| Crystal | Space group | Functional | Phonon-limited resistivity at 300 K [μΩ cm] | expt. |
|---|---|---|---|---|
| ThNi<sub>2</sub>Si<sub>2</sub> | #139 | DFT (PBEsol) | 17.2 | - |
| Y2GaSn3 | Amm2 | DFT (r2SCAN) | 26.6 | - |
| LiLaBiSb | #129 | DFT (r2SCAN) | 37.7 | - |
| LuOs<sub>2</sub>Si<sub>2</sub> | #139 | DFT (r2SCAN) | 20.2 | - |
| LiPdCu4 | Cmmm | DFT (r2SCAN) | 3.5 | - |
| Li<sub>2</sub>PdAg<sub>2</sub> | #166 | DFT (r2SCAN) | 3.6 | - |
| iridium ditelluride (IrTe<sub>2</sub>) | #164 | DFT (r2SCAN) | 45.5 | IrTe2 (C2/m): resistivity = 120 μΩ cm (polycrystal, 300 K, PPMS resistivity) |
| LaCu2Al2 | I4/mmm | DFT (r2SCAN) | 19.4 | - |
| KBaNb2O6 | P4/mmm | DFT (r2SCAN) | 20.6 | - |
| LiPd<sub>2</sub>Cu | #166 | DFT (r2SCAN) | 4.3 | - |
| BaPt<sub>2</sub>Cd<sub>2</sub> | #139 | DFT (r2SCAN) | 17.7 | - |
| Zn<sub>2</sub>AlSiP<sub>4</sub> | #121 | DFT (PBEsol) | 40.5 | - |
| Sr<sub>2</sub>ZnGaS | #160 | DFT (PBEsol) | 37.8 | - |
| nickel(II) telluride (NiTe) | #166 | DFT (PBEsol) | 17.9 | - |
| Hf<sub>2</sub>BN | #166 | DFT (PBEsol) | 19.9 | - |
| LiMg<sub>3</sub>In<sub>2</sub> | #189 | DFT (PBEsol) | 15.0 | - |
| YRu3B2 | P6/mmm | DFT (r2SCAN) | 37.3 | - |
| LiIr | #194 | DFT (r2SCAN) | 10.7 | - |
| Y<sub>2</sub>RhH<sub>2</sub> | #139 | DFT (r2SCAN) | 11.6 | - |
| CsCl-type IrAl | - | DFT (r2SCAN) | 3.3 | - |
| YbRhIn5 | P4/mmm | DFT (PBEsol) | 12.6 | - |
| HfZrC<sub>2</sub> | #123 | DFT (PBEsol) | 15.6 | - |
| LaYAu2 | Amm2 | DFT (r2SCAN) | 31.9 | - |
| YbNi<sub>2</sub>P<sub>2</sub> | #139 | DFT (r2SCAN) | 11.0 | - |